Relaxed structures from a DFT study of Pb on Si's site in HfSiO4 (I41/amd)

They can include metastable forms and reference structures, such as a clean host or a free molecule. Learned potentials proposed many of the starting structures, and made any amorphous part.

A periodic cell (Hf16O64PbSi15, charge -1, net moment 1 μB), relaxed in DD-RSH-CAM with forces of up to 0.24 eV/Å left:
96
Lattice="6.5812 -6.5812 5.9708 6.5812 6.5812 5.9708 -6.5812 -6.5812 5.9708" pbc="T T T"
O 0.435 0.244 0.701
O -1.189 -1.592 2.618
O 1.213 -1.629 2.667
Si -0.002 -1.624 3.718
Hf 3.207 1.653 3.773
O 3.298 -0.435 4.145
O 3.306 -2.847 4.171
O -0.015 -2.831 4.791
O -0.058 -0.412 4.79
Hf 0 -4.923 5.223
Si 3.289 -1.631 5.224
O -4.427 -4.835 5.552
O 4.508 -4.977 5.661
O -2.064 -4.924 5.668
O 2.091 -4.935 5.662
O 4.492 1.645 5.66
O 2.088 1.657 5.758
O 2.074 -1.616 6.279
O 4.486 -1.624 6.303
Hf 6.597 4.868 6.591
Si -3.305 -4.92 6.712
Si 3.298 -4.923 6.736
Hf 6.573 -1.712 6.682
Hf -0.017 -1.638 6.679
Si 3.317 1.651 6.764
O 6.606 -3.699 6.894
O -0.001 -6.118 7.125
O -0.004 -3.727 7.116
O 6.577 2.822 7.134
O 6.564 0.416 7.153
O -3.348 -6.143 7.762
O 3.33 -6.111 7.834
O -3.334 -3.731 7.799
O 3.293 -3.705 7.784
O 3.33 0.445 7.831
O 3.337 2.871 7.818
Hf -3.31 -8.217 8.208
Hf 3.302 -8.203 8.208
Pb 6.235 -5.268 8.21
Si -0.035 -4.919 8.207
Hf 3.286 -1.645 8.211
Si 6.582 1.624 8.214
O -1.214 -8.173 8.589
O 1.21 -8.165 8.602
O -1.237 -1.742 8.552
O 1.188 -1.697 8.559
O 7.771 -1.674 8.623
O 5.359 -1.689 8.662
O -1.243 -4.939 9.269
O 1.162 -4.926 9.288
O 5.384 1.66 9.297
O 7.776 1.657 9.304
O 7.802 -4.896 9.526
Si -0.03 -1.709 9.61
Si -0.009 -8.186 9.657
O 5.166 -4.485 9.749
Si 6.583 -1.644 9.712
Hf 9.862 1.64 9.742
Hf 3.322 1.665 9.711
Hf 3.21 -4.905 9.831
O 3.313 -9.392 10.097
O 3.281 -6.996 10.132
O 3.175 -2.816 10.117
O 9.871 -2.848 10.14
O 3.275 -0.421 10.142
O 9.867 -0.445 10.127
O -0.08 -0.471 10.578
O -0.003 -9.413 10.665
O -0.008 -2.887 10.729
O -0.015 -7.01 10.761
O 6.577 -0.402 10.753
O 6.668 -2.769 10.868
Hf 0.055 -11.515 11.104
Si 3.284 -8.208 11.192
Hf -0.051 -4.97 11.198
Si 3.283 -1.638 11.197
Si 9.875 -1.638 11.2
Hf 6.57 -4.866 11.289
O 2.033 -4.93 11.663
O 4.449 -5.002 11.812
O 2.074 -8.212 12.253
O 4.476 -8.217 12.267
O 2.104 -1.746 12.276
O 4.501 -1.647 12.252
O 8.692 -1.606 12.295
O 11.089 -1.638 12.258
Hf 6.589 -1.6 12.674
Si 3.212 -4.951 12.782
O 6.578 -6.148 13.131
O 6.577 -3.7 13.145
O 3.179 -6.158 13.84
O 3.225 -3.733 13.833
Hf 3.256 -8.244 14.184
Si 6.569 -4.933 14.183
O 5.353 -4.922 15.234
O 7.802 -4.924 15.219

A periodic cell (Hf16O64PbSi15, charge -1, atomic moments summing to 0.8 μB), relaxed in r2SCAN:
96
Lattice="6.5812 -6.5812 5.9708 6.5812 6.5812 5.9708 -6.5812 -6.5812 5.9708" pbc="T T T"
O 0.507 0.234 0.705
O -1.194 -1.596 2.608
O 1.23 -1.641 2.666
Si 0.002 -1.627 3.721
Hf 3.193 1.651 3.761
O 3.299 -0.426 4.137
O 3.309 -2.862 4.17
O -0.015 -2.842 4.798
O -0.066 -0.398 4.792
Hf -0.001 -4.922 5.225
Si 3.291 -1.63 5.225
O -4.434 -4.807 5.542
O 4.523 -4.987 5.66
O -2.052 -4.921 5.664
O 2.079 -4.937 5.653
O 4.5 1.643 5.652
O 2.07 1.656 5.745
O 2.059 -1.61 6.279
O 4.495 -1.623 6.313
Hf 6.609 4.863 6.597
Si -3.307 -4.919 6.71
Si 3.294 -4.919 6.731
Hf 6.572 -1.728 6.691
Hf -0.019 -1.635 6.688
Si 3.313 1.652 6.757
O 6.596 -3.709 6.916
O 0 -6.13 7.12
O -0.002 -3.713 7.113
O 6.561 0.401 7.148
O 6.576 2.83 7.133
O -3.345 -6.161 7.757
O 3.326 -6.114 7.844
O -3.338 -3.724 7.807
O 3.279 -3.69 7.783
O 3.325 0.436 7.832
O 3.337 2.885 7.813
Hf -3.302 -8.222 8.207
Hf 3.298 -8.205 8.21
Pb 6.16 -5.342 8.211
Si -0.041 -4.918 8.207
Hf 3.281 -1.641 8.214
Si 6.584 1.618 8.215
O -1.224 -8.177 8.589
O 1.224 -8.167 8.608
O -1.252 -1.743 8.558
O 1.196 -1.684 8.561
O 7.779 -1.676 8.615
O 5.342 -1.685 8.665
O -1.259 -4.941 9.273
O 1.17 -4.925 9.291
O 5.372 1.659 9.302
O 7.79 1.657 9.308
O 7.793 -4.908 9.506
Si -0.032 -1.703 9.619
Si -0.008 -8.19 9.664
O 5.156 -4.409 9.744
Si 6.583 -1.646 9.712
Hf 9.867 1.641 9.734
Hf 3.316 1.672 9.709
Hf 3.204 -4.894 9.827
O 3.325 -9.397 10.086
O 3.292 -6.979 10.128
O 9.866 -2.86 10.139
O 3.153 -2.816 10.107
O 3.269 -0.398 10.145
O 9.867 -0.435 10.119
O -0.091 -0.448 10.589
O -0.004 -9.43 10.678
O -0.007 -2.894 10.74
O -0.016 -7.001 10.768
O 6.58 -0.392 10.758
O 6.697 -2.774 10.879
Hf 0.063 -11.514 11.118
Si 3.284 -8.205 11.191
Hf -0.051 -4.972 11.197
Si 3.286 -1.635 11.196
Si 9.879 -1.636 11.201
Hf 6.57 -4.858 11.274
O 2.025 -4.927 11.654
O 4.469 -5.014 11.799
O 4.522 -1.651 12.247
O 2.062 -8.217 12.254
O 4.487 -8.218 12.273
O 2.104 -1.767 12.286
O 8.687 -1.594 12.306
O 11.106 -1.627 12.263
Hf 6.594 -1.606 12.681
Si 3.217 -4.953 12.773
O 6.577 -6.161 13.126
O 6.577 -3.69 13.139
O 3.18 -6.173 13.834
O 3.238 -3.725 13.831
Hf 3.256 -8.247 14.182
Si 6.568 -4.934 14.182
O 5.341 -4.923 15.238
O 7.813 -4.922 15.223
